Au4BiPb (space group F-43m) / SevenNet-0 (machine-learned potential) / V/N: 22.2 Å^3/atom
rocksaline MoMgN2, at a pressure of 4 GPa / DFT-PBEsol / V/N: 9.4 Å^3/atom; vs lab value: MoMgN2 (P63/mmc) at ambient pressure: volume = 9.68 Å³/atom (298 K, diffraction)
GaSc2N3 (space group No. 164) / DFT-PBEsol / V/N: 10.6 Å^3/atom
B2 RuZr (space group No. 221), at a pressure of 6 GPa / PET-OMat-S (machine-learned potential) / V/N: 17.0 Å^3/atom; vs lab value: RuZr (Pm-3m) at ambient pressure: volume = 17.16 Å³/atom (diffraction)
Heusler Ni2LiGe / DFT (LDA) / V/N: 10.7 Å^3/atom
MgO (space group Fm-3m), -1.5% biaxial strain in the (001) plane / DFT-PBEsol / V/N: 9.2 Å^3/atom; vs lab value: unstrained MgO (Fm-3m): volume = 9.34 Å³/atom (296 K, diffraction)
ordered CaTe0.25S0.75 (space group No. 221) / SCAN / V/N: 25.4 Å^3/atom
TiTaRuAl (space group P4mm) / PET-MAD-S 1.6 (machine-learned potential) / V/N: 15.7 Å^3/atom
Zn2BeS3 (space group No. 156), ε_biax = +1% in the (10-10) plane / DFT-PBEsol / V/N: 17.8 Å^3/atom
Be2CaP2 (space group No. 164) / DFT (LDA) / V/N: 15.2 Å^3/atom
zinc-blende aluminum monophosphide (space group No. 216), at a pressure of 4 GPa / rSCAN / V/N: 19.6 Å^3/atom
ZnTe (zinc telluride), ε_biax = -2.4% in the (001) plane / PET-MAD-S 1.6+D3(BJ) (machine-learned potential) / V/N: 27.4 Å^3/atom; vs lab value: unstrained ZnTe (F-43m): volume = 28.22 Å³/atom (diffraction)
SnAg (space group No. 141) / DFT (LDA) / V/N: 20.4 Å^3/atom
rock-salt SrS (space group Fm-3m) / DFT (LDA) / V/N: 25.9 Å^3/atom; vs lab value: volume = 27.27 Å³/atom (diffraction)
B19 PtTi (space group No. 51) / DFT-PBE / V/N: 15.7 Å^3/atom; vs lab value: PtTi (Pm-3m): volume = 16.26 Å³/atom (diffraction)
Ta2RhCu (space group I4/mmm) / SevenNet-0 (machine-learned potential) / V/N: 15.6 Å^3/atom